## Al4Ni3Pt in R3, -0.5% [0001] uniaxial strain
PET-OMAD-S (machine-learned potential) results
energy relative to the unstrained cell: 0.189 meV/atom
uniaxial stress, positive in tension: -0.933 GPa

## vaterite calcium carbonate (Ama2 model)
DFT (PBE) results
lattice constant a: 8.527 Å
lattice constant b: 6.547 Å
lattice constant c: 4.602 Å
density: 2.587 g/cm³
mean distance to the nearest neighbour: 1.512 Å
shortest distance from Ca to its first shell of neighbours: 2.366 Å
measured: a = 8.472, b = 7.157, c = 4.127 Å (293 K, diffraction, on the paper's own axes); CaCO3 (calcite, R-3c): density = 2.71 g/cm³ (298 K)

## CrNiSe2 in P-3m1, at 2.5 GPa
r2SCAN meta-GGA results
density of states within about 0.2 eV of the Fermi level: 0.334 states/eV per atom
mean Fermi velocity: 3.412 10⁵ m/s
spin polarisation near the Fermi level: 99.56 %
largest spin moment on one atom: 3.156 μB

## ScBP2 in Amm2, at 4 GPa
TPSS results
computed band gap: 0.00 eV

## MoSeTe in Pm
PBE+D3(BJ) results
formation energy: -0.38 eV per atom

## lanthanum lutetium oxide in I4/mcm
SevenNet-0 (machine-learned potential) results
lowest optical phonon at the zone centre (negative if imaginary): -216.1 cm⁻¹

## MgGeZnO3 in P3m1
SevenNet-0 (machine-learned potential) results
remark: without LO-TO splitting
highest zone-center phonon frequency: 559 cm⁻¹

## BiSbS3 in R3m
PBE+D3(BJ) results
lattice constant a: 3.944 Å
lattice constant c: 27.25 Å
density: 5.794 g/cm³
mean distance to the nearest neighbour: 2.734 Å
shortest distance from S to its first shell of neighbours: 2.672 Å
longest distance from S to its first shell of neighbours: 2.951 Å

## BAlAsBi in R3m
DFT (PBEsol) results
formation energy: 0.20 eV per atom

## Ga2SeS in R3m
PBE+D3(BJ) results
remark: doubtful
density: 4.501 g/cm³
lattice constant c: 23.44 Å

## In4Sb3N in P-43m
DFT (PBE) results
density of states within about 0.2 eV of the Fermi level: 0.377 states/eV per atom

## Li5AuCl6 in R3, +2.4% [0001] uniaxial strain
revPBE results
computed band gap: 2.89 eV

## Ge2SbGaTe5 in P3m1
r²SCAN+rVV10 results
remark: doubtful: it includes the strain energy of another functional's geometry
formation energy: -0.10 eV per atom

## SnSi2Ge3 in C222, +2% (001) biaxial strain
optB88-vdW results
computed smallest direct gap: 0.157 eV

## Zn3LuPAs2 in P-6m2, +1% [0001] uniaxial strain
PBEsol+U results
volume: 24.4 Å³ per atom

## Ga6SbPSe4 in C2/m
DFT (PBEsol) results
volume: 20.5 Å³ per atom